Within PET-OMAD-S (machine-learned potential), Ca2In [Pnma] (-1% biaxial strain in the (001) plane) is found to have a volume of 30.3 Å³ per atom. In experiments on unstrained Ca2In (Pnma), the volume is 32.53 Å³/atom (diffraction).

Within PET-OMat-S (machine-learned potential), CoMnPt₂ [Pmmm] (under uniaxial strain of -1.2% in the [100] direction) is found to have a volume of 13.0 Å³ per atom.

zinc metasilicate [R32] was studied in PBE+D3(BJ) (remark: doubtful: it includes the strain energy of another functional's geometry), where its formation energy equals -2.05 eV per atom. When ZnSiO3 (phase not stated) is measured, the formation enthalpy is -306.95 kcal/mol (298 K).

ordered Hf₀.₄Zr₀.₆C [R3̄m] was studied in r²SCAN, where its density equals 8.944 g/cm³, its mean distance to the nearest neighbour equals 2.335 Å, its lattice constant a equals 3.310 Å, its lattice constant c equals 40.54 Å and its mean distance from the Zr site to its 6 nearest neighbours equals 2.351 Å.

AlAsBN [P6̄m2] was studied in PET-MAD-S 1.6+D3(BJ) (machine-learned potential), where its lowest optical phonon at the zone centre (negative if imaginary) equals 36.20 cm⁻¹.

AgScSe₂ [I4₁/amd] (under uniaxial strain of -1% in the [110] direction) was studied in RPBE, where its theoretical band gap equals 0.31 eV.

ordered GaTe₀.₅Se₀.₅ [P6̄m2] (external pressure of 3 GPa) was studied in r²SCAN+D3(BJ), where its lowest optical phonon at the zone centre (negative if imaginary) equals 29.69 cm⁻¹.

Within MACE-MPA-0 (machine-learned potential), O₆PbSc₂Sn [R3] is found to have a formation energy of -2.56 eV per atom.

Within AM05, InMn₃SbTi₃ [Amm2] (+2.4% (001) biaxial strain) (remark: doubtful) is found to have a density of states within about 0.2 eV of the Fermi level of 0.881 states/eV per atom, a spin polarisation near the Fermi level of -11.01 % and a largest spin moment on one atom of 2.511 μB.

IrO₄Rh [Cmmm] (external pressure of 12 GPa) was studied in r²SCAN, where its volume equals 10.1 Å³ per atom.

O₈Ti₃W [Cm] (-2.4% (001) biaxial strain) was studied in LDA, where its lattice constant a equals 9.537 Å and its lattice constant b equals 3.807 Å.

Within GFN1-xTB (tight binding), ordered Ga₁.₅Al₀.₅O₃ [Cm] (-3% (001) biaxial strain) is found to have a volume of 10.6 Å³ per atom.

Al₃IrRu₄Ti₂ [P4mm] was studied in LAK (remark: doubtful: it includes the strain energy of another functional's geometry), where its formation energy equals -0.91 eV per atom.

stannic oxide [P4₂/nmc] was studied in GW (G0W0 from PBE), where its theoretical band gap equals 2.02 eV. As measured, SnO2 (rutile, P42/mnm) has a band gap of 3.7 eV.

Within r²SCAN, C₄Ge₂Hf₃Si₃ [P3m1] is found to have a density of states within about 0.4 eV of the Fermi level of 0.261 states/eV per atom.

Within optB88-vdW, Ti [Im-3m] is found to have a volume of 17.0 Å³ per atom. As measured, Ti (Im-3m) has a volume of 17.68 Å³/atom (298 K, diffraction).

hcp La [P63/mmc] was studied in BLYP, where its volume equals 40.4 Å³ per atom. In experiments on La (Fm-3m), the volume is 37.03 Å³/atom (diffraction).

Within PET-MAD-S 1.6 (machine-learned potential), YAl2N3 [P-3m1] is found to have a shear modulus (Hill average) of 135.7 GPa, a Young's modulus (Hill average) of 334.3 GPa, an elastic constant C11 of 403.8 GPa, an elastic constant C12 of 147.5 GPa, an elastic constant C13 of 63.61 GPa and an elastic constant C33 of 512.2 GPa.

CGa₂S [R3m] was studied in PBEsol, where its theoretical band gap equals 0.76 eV.

Within LDA, BiCaMn₂Sb [P3m1] is found to have a lattice constant a of 4.241 Å, a lattice constant c of 7.512 Å, a density of 6.821 g/cm³, a mean distance to the nearest neighbour of 2.662 Å, a shortest distance from Ca to its first shell of neighbours of 3.085 Å and a longest distance from Ca to its first shell of neighbours of 3.155 Å.

sillimanite (Al₂O₅Si) [Pnma] (under uniaxial strain of +2% in the [001] direction) was studied in rigid-ion Morse (force field), where its volume equals 10.1 Å³ per atom. Experiment gives unstrained Al2O5Si (Pnma) a volume of 10.38 Å³/atom (298 K, diffraction).

In6AlGaTe8 [Amm2] was studied in rSCAN, where its theoretical band gap equals 0.40 eV.

Within r²SCAN, ordered Ba₀.₅Ca₀.₅TiO₃ [P4/mmm] (external pressure of 4 GPa) (remark: doubtful) is found to have a hole mass (harmonic mean over directions) of 1.199 m_e.

Within PBE, CuSnF6 [R-3] (-1% uniaxial strain along [0001]) is found to have a net magnetic moment of 0.12 μB per atom.